First-principles data

MgZn7S8 (Pm) | SevenNet-l3i5 (machine-learned potential) | shear modulus (Hill average): 27.28 GPa | Young's modulus (Hill average): 71.94 GPa
tetragonal barium titanate, +3% biaxial strain in the (110) plane | hybrid DFT (HSE06) | computed smallest direct gap: 3.619 eV; vs expt.: unstrained BaTiO3 (tetragonal, P4mm): smallest direct gap = 3.13 eV (single crystal, 298 K, from k^2 extrapolation, optical absorption edge)
stishovite (silica) (P42/mnm) | DFT (PBEsol) | formation energy: -2.75 eV/atom; vs expt.: formation enthalpy = -874.4 kJ/mol, or -3.0207 eV/atom (stishovite, 298 K)
Fe2Co2Pt (I4mm) | DFT (LDA) | density: 12.34 g/cm³ | mean distance to the nearest neighbour: 2.419 Å | lattice constant a: 2.697 Å | mean distance from the Pt site to its 12 nearest neighbours: 2.649 Å
Ta2CrV2N5 (P3m1), +1% uniaxial strain along [0001] | CHGNet 0.3.0 (machine-learned potential) | volume: 9.6 Å³/atom
KLaSn2O6 (P4/mmm), +3% biaxial strain in the (001) plane | DFT (r2SCAN) (remark: doubtful) | energy relative to the unstrained cell: 22.45 meV/atom
ZrMoCoSi2 (I-4m2) | MACE-MPA-0 (machine-learned potential) (remark: without LO-TO splitting) | highest zone-center phonon frequency: 474 cm-1
Hf2AgCd (P4mm), +3% biaxial strain in the (001) plane | DFT (PBEsol) | mean Fermi velocity: 5.234 10⁵ m/s | energy relative to the unstrained cell: 9.959 meV/atom | mean in-plane stress, positive in tension: 2.846 GPa
MnTiO4 (Cmmm), +0.8% biaxial strain in the (100) plane | DFT (LDA) | longest distance from O to its first shell of neighbours: 1.990 Å | strain normal to the (100) plane: -0.314 %
NbSeS, ultrathin sheet | DFT (PBEsol) (remark: doubtful) | work function: 5.78 eV
2H-germanium carbide, started as wurtzite | SevenNet-0 (machine-learned potential) | energy relative to the P3m1 structure: 6.45 meV/atom
Na2PdC2 (P-3m1), +2.4% biaxial strain in the (0001) plane, other dimensions held | DFT (PBEsol) (remark: without LO-TO splitting) | highest zone-center phonon frequency: 1835 cm-1; vs expt.: unstrained Na2PdC2 (P-3m1): highest zone-centre phonon = 1862 cm⁻¹ (powder, Raman)
WSeTe, sheet, +2.4% biaxial strain in its plane | DFT (r2SCAN) (remark: doubtful) | electron affinity: 4.42 eV
Cs2BrI (P4/mmm) | DFT (PBEsol) (remark: without LO-TO splitting) | highest zone-center phonon frequency: 79 cm-1
CoAu2InSn (P3m1) | MS2 | net magnetic moment: 0.42 μB/atom
InAl2PAs2 (I-4m2), at 0.5 GPa | HSE06@PBE | computed smallest direct gap: 2.021 eV
Pb2BiTaO6 (Amm2) | DFT (PBEsol) | mean electron effective mass: 0.52 m_e
ZnSnSSe (P3m1) | DFT (LDA) | lowest optical phonon at the zone centre (negative if imaginary): 42.24 cm⁻¹
Cs2HgGeBr6 (P4/mmm) | DFT (PBEsol) | density: 5.061 g/cm³ | mean distance to the nearest neighbour: 2.952 Å | lattice constant a: 5.491 Å | lattice constant c: 22.17 Å | mean distance from the Hg site to its 6 nearest neighbours: 2.779 Å
AuAg7InSb (Pm) | vdW-DF-C09 (remark: doubtful) | formation energy: 0.05 eV/atom
Si5Ge3 (P-43m), -1% biaxial strain in the (110) plane | DFT (PBEsol) (remark: doubtful: the gap is so narrow that the bands may be inverted) | mean electron effective mass: 0.32 m_e
Al5InN6 (C2/m) | r²SCAN0 | computed band gap: 6.01 eV
SnSiO4 (P21) | MACE-MPA-0 (machine-learned potential) | formation energy: -2.21 eV/atom
SnReS2Se2 (P3m1) | revPBE | density of states within about 0.2 eV of the Fermi level: 0.454 states/eV per atom
KGaF4 (I-4m2) | DFT (LDA) | formation energy: -2.81 eV/atom
Au5HBr4 (I4/mmm) | r²SCAN+D3(BJ) | volume: 26.8 Å³/atom
BaPbTi2O6 (Pmm2) | DFT (PBEsol) | volume: 12.6 Å³/atom
Al2NP (P3m1), -1% biaxial strain in the (0001) plane | DFT (r2SCAN) | volume: 14.7 Å³/atom
Pr2NiB10 (Pbam) | DFT (PBE) | volume: 10.3 Å³/atom
Sc2GaBiO6 (Cm) | SevenNet-0 (machine-learned potential) | lowest optical phonon at the zone centre (negative if imaginary): -52.50 cm⁻¹
scandium tantalate (Cmmm) | GW (G₀W₀@PBE) | computed band gap: 3.94 eV
Zn2SeTe (P-4m2) | hybrid DFT (HSE06) | computed band gap: 1.82 eV; vs expt.: ZnSe0.5Te0.5 (alloy, F-43m): band gap = 2.3 eV